Computed values

SCAN+rVV10 gives the (110) surface plane of rutile MoO₂ (3.5 Å film) a computed bandgap of 0.0 eV.

DFT (PBEsol) predicts that the (110) surface plane of ScZr₅Ru₄ (P4/mmm) (9.2 Å film) has a computed bandgap of 0.0 eV.

DFT (PBEsol) gives the (010) surface plane of ordered Hf₀.₅Ti₀.₅SiO₄ (Immm) (9.4 Å film) a computed bandgap of 0.9 eV.

HSE06 hybrid DFT predicts that ordered Mg₀.₄Cd₀.₃Hg₀.₃S₀.₂Se₀.₈ (Pm) has a computed bandgap of 1.4 eV.

DFT (PBEsol) predicts that the (11-20) surface plane of Ir₃Co (P-6m2) (6.7 Å film) has a computed bandgap of 0.0 eV.

rVV10 predicts that a two-dimensional structure of AlOCl (Pca2₁) (1 layer) has a computed bandgap of 4.1 eV.

DFT (PBEsol) predicts that the (100) surface of YIrSi3 (I4mm) (4.2 Å film) has a computed bandgap of 0.0 eV.

DFT-LDA predicts that NiAs-type MgSe has a computed bandgap of 2.2 eV. In experiments on MgSe (zinc blende, F-43m), the band gap is 4.05 eV (300 K).

HSE06 hybrid DFT predicts that LaGa₃ (C2/m) has a computed bandgap of 0.0 eV.

HISS predicts that a (111)-oriented film of Ir₃Rh (about 9 Å thick) has a computed bandgap of 0.0 eV.

BEEF-vdW predicts that HfNbSe₃Te (Pm) has a computed bandgap of 0.0 eV.

HISS gives the (010) surface of AuGaTe3 (P-1) (19.2 Å film) a computed bandgap of 0.4 eV.

r2SCAN meta-GGA predicts that the (10-10) surface plane of ScAg₃Zn₂ (P6₃/mmc) (7.7 Å film) has a computed bandgap of 0.0 eV.

r2SCAN+rVV10 predicts that the (110) surface plane of elpasolite Cs₂NaFeCl₆ (7.3 Å film) has a computed bandgap of 1.7 eV. In experiments on bulk Cs2NaFeCl6 (cubic ordered double perovskite, Fm-3m), the band gap is 2.48 eV (single crystal, 90 K, optical absorption).

HSE06 hybrid DFT gives Ni4Al (Imma) a computed bandgap of 0.0 eV.

HSE06 hybrid DFT predicts that the (100) surface of NiSbAs (Pmn21) (9.3 Å film) has a computed bandgap of 0.0 eV.

r2SCAN meta-GGA predicts that the (110) surface plane of TaNbCo (Fmmm) (6.4 Å film) has a computed bandgap of 0.0 eV.

HSE06 hybrid DFT gives the (100) surface plane of RbLiSe (P4/nmm) (16.0 Å film) a computed bandgap of 3.0 eV.

HSE06 hybrid DFT gives the (100) surface of PbCdSnTe3 (Imm2) (8.8 Å film) a computed bandgap of 0.6 eV.

HSE06 hybrid DFT gives the (11-20) surface plane of Ba₄PdCuZn₂ (P-6m2) (8.9 Å film) a computed bandgap of 0.0 eV.

HISS gives a (010)-oriented film of Ca₂AlSi (about 11 Å thick (on the ordered crystal's own axes), with Li for the outermost Ca) a computed bandgap of 0.0 eV.

BEEF-vdW predicts that the (101) surface plane of RhSn₂ (I4/mcm) (4.2 Å film) has a computed bandgap of 0.0 eV. Experiment gives bulk RhSn2 (C16, I4/mcm) a band gap of 0 eV (a metal, no gap).

HSE06 hybrid DFT predicts that the (100) surface of Bi2Se3 (P21/m) (14.4 Å film) has a computed bandgap of 1.6 eV. In the lab, bulk Bi2Se3 (tetradymite type, R-3m) shows a band gap of 0.28 eV.

HSE06 hybrid DFT predicts that the (100) surface plane of BaVAs₂O₈ (C2/m) (12.3 Å film) has a computed bandgap of 0.0 eV.

HSE06 hybrid DFT gives ordered Mg₀.₅Zn₀.₅F (R-3m) a computed bandgap of 0.0 eV.

HSE06 hybrid DFT gives the (110) surface plane of Ru₂PtNiAl₄ (P4/mmm) (8.5 Å film) a computed bandgap of 0.0 eV.

HSE06 hybrid DFT gives the (11-20) surface of MgLaNi2Ga2 (P-3m1) (4.2 Å film) a computed bandgap of 0.0 eV.

DFT (PBEsol) gives the (010) surface plane of NbCrTe₅ (P2₁/m) (9.6 Å film) a computed bandgap of 0.0 eV.

HSE03 gives the (001) surface plane of NiAu₆Cu₅ (Immm) (11.9 Å film) a computed bandgap of 0.0 eV.

HSE12s predicts that the (10-10) surface plane of Au₅Al (P-62m) (17.2 Å film) has a computed bandgap of 0.0 eV.

HSE06 hybrid DFT gives the (10-10) surface of CaCuAs (P-62m) (11.7 Å film) a computed bandgap of 0.4 eV.

HSE03 predicts that Ta₃Ge₂ (P4/mbm) has a computed bandgap of 0.0 eV.